{"compound": "Ir", "method": "PBEsol", "volume [Å³ per atom]": 14.0, "experiment": "volume = 14.15 Å³/atom (diffraction)"}
{"compound": "Zr3NbN4", "space_group": "Cmmm, orthorhombic", "method": "PET-OMat-S (machine-learned potential)", "volume [Å³ per atom]": 11.8}
{"compound": "C54 TiSi2", "space_group": "Fddd, orthorhombic", "system": "-1.5% [010] uniaxial strain", "method": "PBE", "volume [Å³ per atom]": 14.0, "experiment": "unstrained TiSi2 (Fddd): volume = 14.14 Å³/atom (diffraction)"}
{"compound": "TiAg3", "space_group": "P4/mmm", "method": "PBE", "volume [Å³ per atom]": 17.5}
{"compound": "InAlSb2", "space_group": "P-4m2, tetragonal", "system": "biaxially strained by -2.25% in the (001) plane", "method": "r2SCAN+D4", "volume [Å³ per atom]": 31.1}
{"compound": "YMg", "space_group": "R-3m", "method": "WC", "volume [Å³ per atom]": 26.6, "experiment": "YMg (Pm-3m): volume = 27.20 Å³/atom (diffraction)"}
{"compound": "B11 TiAg", "space_group": "P4/nmm, tetragonal", "method": "PBE+rVV10L", "volume [Å³ per atom]": 17.2, "experiment": "TiAg (P4/mmm): volume = 17.17 Å³/atom (diffraction)"}
{"compound": "MgZnO2", "space_group": "R3m, rhombohedral", "system": "+1.5% [11-20] uniaxial strain", "method": "PET-OMat-S (machine-learned potential)", "volume [Å³ per atom]": 12.4}
{"compound": "Ge", "system": "at 4 GPa", "method": "GFN1-xTB (tight binding)", "volume [Å³ per atom]": 23.2, "experiment": "Ge (Fd-3m) at ambient pressure: volume = 22.64 Å³/atom (298 K, diffraction)"}
{"compound": "Al2BAs3", "space_group": "I-4m2", "method": "PET-OMat-S (machine-learned potential)", "volume [Å³ per atom]": 20.2}
{"compound": "InGaNSb", "space_group": "R3m, rhombohedral", "method": "PBE+D3(BJ)", "volume [Å³ per atom]": 21.7}
{"compound": "Li", "space_group": "Im-3m, cubic", "system": "biaxially strained by -4.5% in the (001) plane", "method": "optB88-vdW", "volume [Å³ per atom]": 20.2, "experiment": "unstrained Li (Im-3m): volume = 21.61 Å³/atom (293 K, diffraction)"}